Simulation summary

Pd5Ga3 in Pbam
functional: PET-OMat-S (machine-learned potential)
atomic volume: 15.1 Å³/atom
experimental value: volume = 14.35 Å³/atom (diffraction)